First-principles data

[r2SCAN+rVV10] (100)-oriented monoclinic Co1 Ir8 Rh2 surface (No. 12), thickness t = 13.2 Å: net magnetization = 0.28 μB per atom
[LDA] HfNbAg (P4/nmm), (001) surface, 9.6 Å film (remark: doubtful: it includes the strain energy of another functional's geometry): surface formation energy = 3.42 J/m2
[r2SCAN-L] Pt2 Se6 Sn1, two-dimensional crystal: calculated largest energy gap near the Fermi level = 1.726 eV, calculated ε(lowest unoccupied) − ε(highest occupied) = 1.726 eV
[PBEsol] cubic In1 Sc3 (No. 221), neutral In vacancy, in the scandium-rich limit, using a cell of 32 atoms: energy of formation = 2.56 eV
[r2SCAN] trirutile-type MgTa2O6, Au substitutional on Mg, on 1 of 4 sublattice sites: calculated largest energy gap near the Fermi level = 0.748 eV, calculated ε(lowest unoccupied) − ε(highest occupied) = 0.227 eV; vs experimental value: undoped MgTa2O6 (P42/mnm): band gap 4.28 eV (absorption edge in optical transmission)
[PBEsol] Sc3NiCu2 (Cmmm): Debye temperature from elastic wave velocities = 374.6 K
[r2SCAN] orthorhombic Mo2 Nb1 W4 (No. 42): length of lattice vector a = 3.176 angstrom, b-axis length = 4.497 angstrom, unit cell dimension c = 31.52 angstrom, D_calc = 15.05 g/cc, mean NN distance = 2.732 angstrom, min. internuclear distance = 2.721 angstrom
[vdW-DF-cx] NbCl2BrI (Immm), neutral Cu interstitial, 30-atom cell: total magnetization of the cell = 0.908 Bohr magnetons, largest local spin magnetic moment μ_spin = 0.244 Bohr magnetons
[TM] (100)-oriented tetragonal Ag1 Ba1 Ga1 Ge2 surface (No. 119), thickness t = 6.9 Å: electron work function = 3.67 eV
[PET-OMAD-S (machine-learned potential)] Pt5ZnAl2 (Cmmm), neutral Al-on-Zn antisite, 32-atom cell, from the pure elements: energy of formation = -1.10 eV
[r2SCAN] tetragonal Ag1 Al1 Hg2 Te4 (No. 121): length of lattice vector a = 6.503 angstrom, unit cell dimension c = 12.51 angstrom
[MS-B86bl] (001)-oriented orthorhombic Al3 Ir1 surface (No. 63), thickness t = 12.7 Å: electron work function = 4.24 eV
[LDA] rhombohedral C5 Ti4 W4 (No. 160), O substitutional on C (site 2 of 3), on 1 of 10 sublattice sites: DOS near EF (about ±0.4 eV) = 0.512 states/eV per atom
[HSE06] hexagonal B2 Pt6 Y1 (No. 191): DOS near EF (about ±0.4 eV) = 0.249 states/eV per atom
[r2SCAN+SOC] tetragonal C1 Ru2 Y1 Zn2 (No. 123), Cl substitutional on C, on 1 of 4 sublattice sites (remark: doubtful: it includes the strain energy of another functional's geometry): substitutional energy = 0.80 eV
[PBEsol] V5W2Cr (I4/mmm), Mo substituting for Cr, 1 in 4: substitutional energy = -0.21 eV
[r2SCAN+D3(BJ)] 1T-TiSe2: length of lattice vector a = 3.534 angstrom, unit cell dimension c = 6.041 angstrom; vs experimental value: a = 3.54, c = 6.007 Å (hexagonal)
[PBEsol+DMFT] hexagonal Ge2 Mn3 Sn1 (No. 191), In substitutional on Ge, on 1 of 12 sublattice sites: largest long-lived d-shell local moment in the paramagnetic state = 2.162 Bohr magnetons, largest instantaneous d-electron local moment = 2.747 Bohr magnetons
[vdW-DF3-opt2] (010)-oriented monoclinic Co2 Ge2 La2 N1 surface (No. 12), thickness t = 5.9 Å (remark: doubtful: it includes the strain energy of another functional's geometry): surface formation energy = 1.61 J/m2
[optB88-vdW] monoclinic Ge1 S1 Se9 Sn4 (No. 8), two-dimensional crystal, 1-layer (remark: doubtful): ionization energy = 6.08 eV
[r2SCAN] rhombohedral In1 Sb2 Se1 (No. 160), two-dimensional crystal, 3-layer (remark: doubtful): electron work function = 5.39 eV
[PET-OMAD-S+D3(BJ) (machine-learned potential)] monoclinic Ba2 Bi2 Ge1 (No. 12): heat of formation = -0.71 eV/atom
[LDA] LaRu2Sb2 (Cmme): DOS near EF (about ±0.4 eV) = 0.669 states/eV per atom
[HSE06] Sr2Ni2Sn2N (C2/m) (remark: doubtful: it includes the strain energy of another functional's geometry): heat of formation = -0.45 eV/atom
[PBEsol] monoclinic Ba1 Hf1 O7 Sn2 (No. 5): mean atomic volume = 15.6 Å³ per atom
[PBEsol] monoclinic Al1 As4 Ga2 In1 (No. 12), neutral As antisite on the Ga site, calculated in a cell of 32 atoms: DOS near EF (about ±0.4 eV) = 0.375 states/eV per atom
[PBEsol] triclinic Co1 Ni3 Pt4 Se16 (No. 1): DOS near EF (about ±0.4 eV) = 0.373 states/eV per atom
[HSE06] MoPd3 (R-3m), (11-20) surface, 11.0 Å film (remark: doubtful: it includes the strain energy of another functional's geometry): surface formation energy = 1.71 J/m2
[HSE06] (010)-oriented monoclinic Ag2 Cr2 S6 Sb1 surface (No. 12), thickness t = 16.1 Å: ionization energy = 5.13 eV
[PBEsol] orthorhombic Co5 Ti3 (No. 65), W substitutional on Ti (10-fold site), on 1 of 12 sublattice sites: substitutional energy = 0.97 eV
[r2SCAN] (010)-oriented monoclinic Ba2 Ca1 In2 Sb4 surface (No. 12), thickness t = 5.1 Å: surface formation energy = 0.57 J/m2
[HSE06] Ca2VMnO7 (Cm): calculated largest energy gap near the Fermi level = 3.159 eV, calculated ε(lowest unoccupied) − ε(highest occupied) = 3.159 eV, largest local spin magnetic moment μ_spin = 1.593 Bohr magnetons